Simulation summary

ScNiSn (Pnma) by DFT (PBEsol) → mean atomic volume 17.6 A^3/atom; vs measured: volume 18.03 Å³/atom (diffraction)
NiAl2O4 (Imma) by r²SCAN+U → mean atomic volume 9.4 A^3/atom
In2MgSe4 (I-4, No. 82) by r²SCAN+rVV10 → mean atomic volume 28.1 A^3/atom
IrTeSe (P3m1, No. 156) by optB86b-vdW → mean atomic volume 22.1 A^3/atom